compound	space group	system	experimental value	method	result
monoclinic C6H18Cl2N2Pd	C2/m, No. 12	-	a = 8.929, b = 8.437, c = 7.542 Å (single crystal, 293 K, single-crystal X-ray diffraction, on the paper's own axes)	r²SCAN+rVV10	a 8.774 Å; unit-cell edge length c 7.476 Å; mass per unit volume 1.832 g/cm3; mean NN distance 1.195 Å; cell angle beta (conventional cell) 92.48 °
HfPd4Sn3	R-3m	-	-	WC	computed band gap Eg 0.00 eV
hexagonal Co3N	P6_322, No. 182	under biaxial strain of +1.6% in the (10-10) plane, other dimensions fixed	-	r2SCAN	density of states within about 0.2 eV of the Fermi energy 0.964 states/eV per atom; spin polarization P close to the Fermi level -75.58 %; max. atomic spin moment ms 1.358 Bohr magnetons
trigonal La3Y2ScO9	P3m1, No. 156	-	-	HSE06+BSE	n(589 nm) with excitonic effects 2.185